Formation energy: calculated and measured

ThSi2 (P6/mmm): measured: -174.1 kJ/mol, or -0.6015 eV/atom (formation enthalpy, hexagonal, 298 K) | calculated: LDA -0.667 eV/atom; r2SCAN+rVV10, corrected for spin-orbit coupling -0.645 eV/atom; r²SCAN -0.628 eV/atom; HSE -0.654 eV/atom; optB88-vdW -0.535 eV/atom; GGA-PBEsol -0.685 eV/atom; GGA-PBE -0.619 eV/atom; r2SCAN0 -0.664 eV/atom
CdSiP2 (I-42d): measured: -108.8 kJ/mol, or -0.2819 eV/atom (formation enthalpy) | calculated: r²SCAN -0.29 eV/atom; SCAN+rVV10 -0.264 eV/atom; optB88-vdW -0.22 eV/atom; GGA-PBE -0.228 eV/atom; revPBE -0.219 eV/atom; HSE -0.274 eV/atom; SCAN -0.277 eV/atom; LDA -0.215 eV/atom
cubic CoSe2: measured: -105.5 kJ/mol, or -0.3645 eV/atom (formation enthalpy, 298.15 K, selected mean of calorimetric and electrochemical cell values); -92.5 kJ/mol, or -0.32 eV/atom (formation enthalpy, 298.15 K, from cell measurements at 343 to 431 K, electrochemical cell) | calculated: RPBE -0.151 eV/atom; SevenNet-0 (machine-learned potential) -0.288 eV/atom; HSE -0.392 eV/atom; GGA-PBEsol -0.377 eV/atom; LDA -0.413 eV/atom; PBE0 -0.399 eV/atom; r²SCAN -0.325 eV/atom; MS2 -0.388 eV/atom
calcium-ferrite-type CaCr2O4: measured: -1830 kJ/mol, or -2.71 eV/atom (formation enthalpy, 298 K, thermochemical tables) | calculated: r2SCAN+U -2.709 eV/atom; r²SCAN -2.727 eV/atom; PBE+U -2.699 eV/atom